IrRhGa4 (P4/mmm) by PET-OMAD-S (machine-learned potential) (remark: without LO-TO splitting) -> highest optical phonon frequency at Γ 204 cm-1
ZrW2Se8 (No. 164) by rVV10 (remark: without LO-TO splitting) -> highest optical phonon frequency at Γ 320 cm-1
Lu4PAsSb2 (No. 10) by PET-OMAD-S (machine-learned potential) (remark: without LO-TO splitting) -> highest optical phonon frequency at Γ 237 cm-1
Au8SF6 (No. 148) by PET-MAD-S 1.6+D3(BJ) (machine-learned potential) (remark: without LO-TO splitting) -> highest optical phonon frequency at Γ 382 cm-1
BaSrTi2O6 (P4mm), +1.6% biaxial strain in the (001) plane by GGA-PBEsol (remark: without LO-TO splitting) -> highest optical phonon frequency at Γ 744 cm-1
carbon disulphide (CS2) (No. 136), 1 GPa by r2SCAN+rVV10 (remark: without LO-TO splitting) -> highest optical phonon frequency at Γ 1537 cm-1; vs lab value: CS2 (Cmce) at ambient pressure: highest zone-centre phonon = 1530 cm⁻¹ (ATR infrared)
AgCuIn2 (No. 187) by GGA-PBEsol (remark: without LO-TO splitting) -> highest optical phonon frequency at Γ 185 cm-1
Zr4C2TeSe (No. 187) by SevenNet-l3i5 (machine-learned potential) (remark: without LO-TO splitting) -> highest optical phonon frequency at Γ 611 cm-1
TiWN (No. 129) by SevenNet-l3i5 (machine-learned potential) (remark: without LO-TO splitting) -> highest optical phonon frequency at Γ 745 cm-1
Sn2Ge9Si5 (No. 160) by PET-OMat-S (machine-learned potential) (remark: without LO-TO splitting) -> highest optical phonon frequency at Γ 434 cm-1
VNi5 (F-43m) by SevenNet-l3i5 (machine-learned potential) (remark: without LO-TO splitting) -> highest optical phonon frequency at Γ 422 cm-1
ScFeMo4 (C2/m) by PET-OMat-S (machine-learned potential) (remark: without LO-TO splitting) -> highest optical phonon frequency at Γ 283 cm-1
EuCa2Sn4 (No. 71) by MACE-MPA-0 (machine-learned potential) (remark: without LO-TO splitting) -> highest optical phonon frequency at Γ 173 cm-1
Gd3Co2Zn (No. 123) by HSE06 (remark: without LO-TO splitting) -> highest optical phonon frequency at Γ 153 cm-1
Pt2AgIn4 (No. 166) by HSE06 (remark: without LO-TO splitting) -> highest optical phonon frequency at Γ 157 cm-1
titanium monosilicide (TiSi) (No. 65), +1.5% [001] uniaxial strain, lateral dimensions fixed by r²SCAN (remark: without LO-TO splitting) -> highest optical phonon frequency at Γ 350 cm-1
ZrNbF6 (No. 225) by SevenNet-0 (machine-learned potential) (remark: without LO-TO splitting) -> highest optical phonon frequency at Γ 486 cm-1
HfNb3Si2C6 (No. 156) by PET-MAD-S 1.6 (machine-learned potential) (remark: without LO-TO splitting) -> highest optical phonon frequency at Γ 815 cm-1
In2O2ClBr (Pmm2) by MACE-MPA-0+D3(BJ) (machine-learned potential) (remark: without LO-TO splitting) -> highest optical phonon frequency at Γ 580 cm-1
strontium arsenide (Sr3As2) (No. 167) by r²SCAN (remark: without LO-TO splitting) -> highest optical phonon frequency at Γ 163 cm-1
CaSr3Pd (I4mm) by PET-MAD-S 1.6 (machine-learned potential) (remark: without LO-TO splitting) -> highest optical phonon frequency at Γ 163 cm-1
LaPtAlO6 (P312) by MACE-MPA-0 (machine-learned potential) (remark: without LO-TO splitting) -> highest optical phonon frequency at Γ 618 cm-1
SrZrTeO6 (No. 149) by SevenNet-l3i5 (machine-learned potential) (remark: without LO-TO splitting) -> highest optical phonon frequency at Γ 665 cm-1
InPS2Se2 (No. 1) by rev-vdW-DF2 (remark: without LO-TO splitting) -> highest optical phonon frequency at Γ 495 cm-1
NiB2SiO6 (No. 148) by CHGNet 0.3.0 (machine-learned potential) (remark: without LO-TO splitting) -> highest optical phonon frequency at Γ 1117 cm-1
Mg2Cd3Se3Te2 (No. 160) by PET-MAD-S 1.6+D3(BJ) (machine-learned potential) (remark: without LO-TO splitting) -> highest optical phonon frequency at Γ 328 cm-1
bunsenite (nickel(II) oxide) by SevenNet-0 (machine-learned potential) (remark: not the ground state; without LO-TO splitting) -> highest optical phonon frequency at Γ 241 cm-1; vs lab value: highest zone-centre phonon = 399 cm⁻¹ (at room temperature, by infrared reflectivity, on a single crystal)
Na4Co3IrTe8 (No. 166) by SevenNet-l3i5 (machine-learned potential) (remark: without LO-TO splitting) -> highest optical phonon frequency at Γ 216 cm-1
magnesium gallium selenide (MgGa2Se4) (No. 160) by SevenNet-0 (machine-learned potential) (remark: without LO-TO splitting) -> highest optical phonon frequency at Γ 301 cm-1
C8H6F3NO (No. 2) by HSE06+D3(BJ) (remark: without LO-TO splitting) -> highest optical phonon frequency at Γ 3520 cm-1
Nb4GaC2 (No. 166) by PET-MAD-S 1.6 (machine-learned potential) (remark: without LO-TO splitting) -> highest optical phonon frequency at Γ 610 cm-1
Ti3Ge (No. 223) by SG4 (remark: without LO-TO splitting) -> highest optical phonon frequency at Γ 340 cm-1